DFT results

DFT (PBE) run on Y2InGaO6 [P-6m2] finished: mass per unit volume = 5.576 g/cc, mean nearest-neighbor separation = 2.084 Å, unit-cell parameter a = 3.628 Å, unit cell dimension c = 11.97 Å, mean bond length between the Y site and its 6 nearest neighbours = 2.311 Å
GLLB-SC run on Zr3Ge3N8 [R3], biaxial ε∥ = +2%, (0001) plane finished: calculated lowest direct band-gap energy E_dir = 3.596 eV
DFT (PBEsol) run on Si5CGe4 [Imm2], biaxial ε∥ = +1.5%, (001) plane finished: longest Si bond length in the first coordination shell = 2.391 Å, out-of-plane strain normal to (001) = -1.211 %
DFT (PBE) run on YGaAl2N4 [Pm] finished: directionally averaged hole effective mass (harmonic mean) = 2.215 m_0
DFT (PBE) run on Zn2SeTe [P-4m2] finished: calculated bandgap energy = 1.01 eV [measured: ZnSe0.5Te0.5 (alloy, F-43m): band gap 2.12 eV]
DFT (PBE) run on Li5Cl4Br [R-3m] finished: effective mass of electrons = 0.46 m_0
DFT (PBEsol) run on KLaRu2O6 [P4/mmm], -3% biaxial strain parallel to (100), zero out-of-plane strain (remark: doubtful) finished: total magnetic moment per atom = 0.00 μB/atom
rev-vdW-DF2 run on CrCo3Tl2Se4 [P-4m2] (remark: doubtful) finished: total magnetic moment per atom = 0.37 μB/atom
PET-OMAD-S (machine-learned potential) run on NiPS3, sheet, +4.5% biaxial strain in its plane finished: lowest zone-center optical phonon frequency (negative if imaginary) = 50.92 1/cm
DFT (r2SCAN) run on Mg2Cd2SSeTe2 [Pmm2] finished: calculated bandgap energy = 1.61 eV
r2SCAN+D4 run on Au3Cu [Pm-3m], -1% [001] uniaxial strain finished: V/N = 16.0 Å3/atom [measured: unstrained Au3Cu (Pm-3m): volume 15.76 Å³/atom (diffraction)]
r2SCAN+rVV10 run on Hf3Zr3C4 [P3m1] (remark: doubtful: it includes the strain energy of another functional's geometry) finished: ΔEf = -0.91 eV per atom
DFT (PBEsol) run on YAlO3 [R-3c], -0.5% biaxial strain in the (0001) plane finished: lowest zone-center optical phonon frequency (negative if imaginary) = -31.62 1/cm, mean clamped-ion dielectric constant = 4.277, zero-frequency electronic refractive index (directional average) = 2.068, optical anisotropy Δn (ne − no) = -0.045 [measured: unstrained YAlO3 (Pnma): size of the birefringence 0.017 (single crystal, at 589 nm); unstrained YAlO3 (orthorhombic distorted perovskite (Pbnm), Pnma): electronic permittivity 3.625 (single crystal, along b, 300 K, spectroscopic ellipsometry); unstrained YAlO3 (orthorhombic, Pnma): refractive index 1.938 (single crystal, at 589 nm, birefringent)]
hybrid DFT (HSE06) run on YCl3, sheet finished: electron affinity = 2.90 eV
AM05 run on Ti8Si7Ge [P2/m], -2.4% [100] uniaxial strain finished: DOS near EF (about ±0.4 eV) = 0.602 states/eV per atom
DFT (r2SCAN) run on Ca4AuMnO6 [Cmcm] finished: total magnetic moment per atom = 0.33 μB/atom
GFN1-xTB (tight binding) run on WMo3S8 [Imm2], biaxial ε∥ = +1.2%, (010) plane (remark: doubtful: it relaxed to a cell whose proportions differ from the given one's by over 8%) finished: directionally averaged hole effective mass (harmonic mean) = 0.891 m_0, E_strained − E_unstrained = 3.088 meV per atom, ⟨σ∥⟩ (tension positive) = 2.302 GPa
DFT (PBE) run on GeHf2N4 [I-42d] finished: V/N = 13.0 Å3/atom
revPBE run on Ti3Co3SiGe2 [P-62m] finished: total magnetic moment per atom = 0.09 μB/atom
Tersoff (force field) run on orthorhombic tridymite (SiO2) [C2221], +4.5% uniaxial strain along [010] finished: V/N = 15.7 Å3/atom [measured: unstrained SiO2 (C2221): volume 15.08 Å³/atom (diffraction)]
DFT (PBEsol) run on TaW4 [C2/m], biaxial ε∥ = +1.2%, (001) plane finished: DOS near EF (about ±0.2 eV) = 0.379 states/eV per atom, E_strained − E_unstrained = 6.978 meV per atom, ⟨σ∥⟩ (tension positive) = 5.759 GPa
DFT (PBEsol) run on B2 RbBr, +0.75% [110] uniaxial strain finished: mass per unit volume = 4.053 g/cc, mean nearest-neighbor separation = 3.518 Å, distance from rubidium to the closest atom in its first coordination shell = 3.518 Å, longest Rb bond length in the first coordination shell = 3.544 Å, ⟨ε⊥⟩ = -0.209 % [measured: unstrained RbBr (phase not stated): density 3.398 g/cm³ (160 K)]
rSCAN run on BaSrZrTiO6 [Pmm2] finished: effective mass of electrons = 2.21 m_0
DFT (PBEsol) run on AgInSnO4 [Pmc2_1] (remark: doubtful: it includes the strain energy of another functional's geometry) finished: ΔEf = -1.28 eV per atom